| Crystal | Symmetry | System | Functional | Remark | Largest single-site spin moment (m_max) [μB] | experimental value |
|---|---|---|---|---|---|---|
| MoGaO4 | I41md, no. 109 | - | r2SCAN meta-GGA | - | 0.886 | - |
| hexagonal gadox(11-20) surface | P-3m1, no. 164 | 7.6 Å film | HSE03 | - | 6.912 | - |
| MnRhCl6 | C2, no. 5 | - | r2SCAN+rVV10 | - | 3.852 | - |
| Cs2CdNiF6 | Fm-3m, no. 225 | - | r2SCAN meta-GGA | not the ground state | 1.764 | - |
| NpI3 | P63/m | - | optPBE-vdW | not the ground state | 3.974 | - |
| MnGaAlO4 | Cmcm | - | r2SCAN+rVV10 | not the ground state | 4.405 | - |
| spinel GeCu2O4 | - | - | PBEsol+U | - | 0.686 | ordered moment 0.89 μB (for Cu, 2 K, neutron powder diffraction) |
| xenotime holmium orthophosphate(110) surface | - | 7.3 Å film | DFT (PBEsol) | - | 3.874 | - |
| rubidium hexafluororuthenate(V) (RbRuF6) | R-3m, no. 166 | (11-20)-oriented surface, 3.9 Å film | DFT (PBEsol) | - | 1.723 | - |
| FeCuSb2O6 | R3, no. 146 | - | DFT (PBEsol) | doubtful: a reported test of magnetic order or of stability may not show what is said of it | 3.831 | - |
| In2PbMnCl6 | R-3 | - | r2SCAN meta-GGA | - | 4.505 | - |
| ZnVF5 | C2/c, no. 15 | - | DFT (PBEsol) | - | 1.587 | - |
| Rb2LiCrI6 | P-3m1 | (10-10) surface, 20.5 Å film | r2SCAN+rVV10 | - | 3.178 | - |
| Cs3IrF6 | C2/m, no. 12 | neutral point defect F_i, 30-atom cell | r2SCAN+D3(BJ)-ATM | doubtful: differences from other cells or methods may come from unequal k-meshes, smearings or other settings | 0.466 | - |
| KMnSbI6 | P312, no. 149 | - | DFT-LDA | - | 4.726 | - |
| brucite-type H2CoO2 | - | 2D sheet, 1 layer | HSE06 hybrid DFT | - | 2.711 | - |
| zinc metagermanate (ZnGeO3) | Pnma, no. 62 | point defect Ru_Ge, 1 in 8 | HSE06 hybrid DFT | doubtful: two programs disagree under PBEsol | 1.308 | - |
| InAl7P5As3 | Cm, no. 8 | neutral point defect V_Al (site 7 of 7), 32-atom cell | DFT-LDA | doubtful: the cell, or its vacuum, may be too small for this result | 0.349 | - |
| AgCuF3(100) surface | Pnma, no. 62 | 5.5 Å film | WC | doubtful | 0.000 | - |
| Sr2MnTeO6 | I4/m, no. 87 | - | HSE06 hybrid DFT | not the ground state | 4.374 | - |
| YCrPt6 | P4/mmm, no. 123 | neutral point defect V_Pt (next to 8 Pt and 4 Y), 32-atom cell | HSE06 hybrid DFT | - | 3.473 | - |
| SrCoAsO6 | P312 | (11-20) surface, 9.7 Å film | HSE06 hybrid DFT | - | 1.444 | - |
| RhSe2O8 | C2/m, no. 12 | - | r2SCAN-L | - | 0.560 | - |
| BaLaFeO4 | I4mm | (100) surface, 3.8 Å film | r2SCAN meta-GGA | - | 3.755 | - |
| VPt4S3Se7 | Cm, no. 8 | 2D sheet, 2 layers | rVV10 | - | 1.192 | - |
| Lu6RuO12 | R-3, no. 148 | - | HSE12s | - | 1.881 | - |
| Ba2LaRuO6 | P-1 | Lu substituting for Ba, 12.5% Lu | DFT (PBEsol) | not the ground state; doubtful: differences from other cells or methods may come from unequal k-meshes, smearings or other settings | 1.594 | - |
| Ba6S5Te | C2/m, no. 12 | point defect P_Te, 1 in 4 | SOGGA11-X | doubtful: differences from other cells or methods may come from unequal k-meshes, smearings or other settings | 0.330 | - |
| gadolinium(III) telluride (Gd2Te3) | Pnma, no. 62 | (100)-oriented surface, 11.9 Å film | r2SCAN meta-GGA | - | 7.079 | - |
| NaCl-type gadolinium bismuthide | - | - | WC | - | 6.941 | - |
| UIr2Ge2 | P4/nmm | (100) surface, 4.1 Å film | HSE06 hybrid DFT | not the ground state; doubtful: the result may have an error that comes from the set-up or the analysis | 1.947 | - |
| Sr3CoZnO6 | R-3c | - | r2SCAN meta-GGA | - | 0.747 | - |